First-principles data

manganotapiolite (MnTa2O6) / r2SCAN+U / calculated band gap Eg 2.32 eV
CaY2Pd3Al3 in Amm2 / r2SCAN+rVV10 / calculated band gap Eg 0.00 eV
Na2Zn16Al in R3m / DFT (r2SCAN) / calculated band gap Eg 0.00 eV
Ta6Nb5 in C2/m / r2SCAN+rVV10 / calculated band gap Eg 0.00 eV
MgSiAsP in I212121 / hybrid DFT (HSE06) / calculated band gap Eg 1.89 eV
LiNdTi2O6 in Pmc21 / r2SCAN+rVV10 (remark: 4f levels left out) / calculated band gap Eg 3.50 eV
PbZr2O2 in I4/mmm / hybrid DFT (HSE06) / calculated band gap Eg 0.00 eV
Ba2InNbO6 in Fm-3m / G0W0 with spin-orbit coupling / calculated band gap Eg 5.55 eV
Pt4Si in P4/nmm / DFT (r2SCAN) / calculated band gap Eg 0.00 eV
SrCa3O4 in Cmmm / hybrid DFT (HSE06) / calculated band gap Eg 5.06 eV
NaGd2Se3 in C2/m / hybrid DFT (HSE06) / calculated band gap Eg 0.00 eV
1T-ZrTe2 / rev-vdW-DF2 / calculated band gap Eg 0.00 eV
Ba5In4Te4S7 in Imm2 / hybrid DFT (HSE06) / calculated band gap Eg 2.09 eV; vs lab value: band gap 2.13 eV (optical absorption edge)
orthorhombic K3SbS4 / hybrid DFT (HSE06) / calculated band gap Eg 3.40 eV
TiSnO4 in Cmmm / hybrid DFT (HSE06) / calculated band gap Eg 3.47 eV
SrWN3 in P21/c / r2SCAN+rVV10 / calculated band gap Eg 1.46 eV
AgInTeS in I212121 / TASK / calculated band gap Eg 1.39 eV
Pr3Si2S8I in C2/c / hybrid DFT (HSE06) (remark: 4f levels left out) / calculated band gap Eg 3.51 eV
BiCuPtS3 in P212121 / hybrid DFT (HSE06) / calculated band gap Eg 1.27 eV
HgZnTe2 in P-4m2 / hybrid DFT (HSE06) / calculated band gap Eg 0.97 eV
PrInO3 in Pnma / DD-RSH-CAM (remark: 4f levels left out) / calculated band gap Eg 5.25 eV
Na2ZnSnO4 in Pc / r2SCAN+rVV10 / calculated band gap Eg 2.26 eV
TlPr3O6 in Ia-3 / hybrid DFT (HSE06) (remark: 4f levels left out) / calculated band gap Eg 2.34 eV
Ba4Fe2S4I5 in I4/m / DFT (r2SCAN) / calculated band gap Eg 1.34 eV